Computed values

formula  symmetry  expt.  functional  result
AgKN₂O₆  P2₁/c, #14  -  HSE  calculated E_g^dir 4.24 eV; calculated band gap including spin-orbit coupling 4.19 eV
AgCeO₈Pa₂  F222, #22  -  r2SCAN shifted to the HSE06 gap  index of refraction along a at a wavelength of 589 nm 4.18; RI at 589 nm (along b) 2.67; refractive index n_c at 589 nm 2.74
Al₂AuPd₂  Cmc2₁, #36  -  r²SCAN  N(E_F) with SOC 0.32 per eV per atom
Sr2Co2O5  P4/mmm  SrCoO2.5 (Ima2): ordered moment = 3.12 μB (for Co, give or take 0.13, the larger of two, on the octahedral site, at 10 K, by neutron diffraction, on a powder)  HSE  maximum absolute site-projected moment within Co spheres 2.93 μ_B
CuGd₂KSe₄  Cmcm, #63  -  r2SCAN+rVV10  conduction-band effective mass 0.73 m_0
ZnIn2Se2S2  C2  -  r2SCAN+rVV10  zinc 3d occupation number per atom 10; normalized first moment of the occupied Zn 3d projected density of states about the VBM -6.27 eV; indium 5s occupation number per atom 1.0; normalized first moment of the occupied In 5s projected density of states about the VBM -6.12 eV; indium 5p occupation number per atom 1.6; selenium 4p occupation number per atom 4.6
Ba₂FeO₆Ti  Fm-3m, #225  -  r2SCAN+U  average Ba Bader charge 1.58 e; average Fe Bader charge 1.95 e; average Ti Bader charge 2.32 e; average O Bader charge -1.24 e
C₁₀H₁₀N₂O₃  P-1, #2  -  r2SCAN+rVV10  elastic modulus c44 10.1 GPa; elastic modulus c55 12.3 GPa; elastic modulus c66 8.0 GPa; elastic modulus c14 0.0 GPa; elastic modulus c15 3.7 GPa; elastic modulus c16 -8.8 GPa
Ga₇Sr₂Zn  P-4m2, #115  -  r²SCAN  distance between nearest gallium atoms 2.53 Å; nearest-neighbour bond length d(Zn–Ga) 2.61 Å; nearest-neighbour bond length d(Sr–Ga) 3.34 Å
CdHgS₂  Pna2₁, #33  -  r²SCAN  E_g (r2SCAN, no SOC) 0.75 eV
AuBa₂F₆  Cmce, #64  -  r²SCAN  hole effective mass along [010] 2.8 m_0; m*_h,∥c 11 m_0
BiCaO₁₂P₃Ti  R3c, #161  -  r²SCAN  cell volume per atom 13.3 A^3/atom